Calculated properties

| formula | space group | system | functional | calculated energy gap [eV] | observed |
|---|---|---|---|---|---|
| ScPdCu | Cmcm | - | r2SCAN+D3(BJ)-ATM | 0.00 | - |
| ordered W₀.₅Mo₀.₅SSe | C2/m | - | HSEsol | 1.42 | W0.5Mo0.5SSe (alloy, P63/mmc): optical gap = 1.74 eV (nanostructure, UV-Vis absorbance) |
| cesium iridium sulfide (CsIrS₂) | P6₃/mmc | (112̄0) facet, 9.4 Å film | HSE | 1.34 | - |
| ordered Cs₀.₅Rb₁.₅NaAs | P3m1 | - | HSE | 0.67 | - |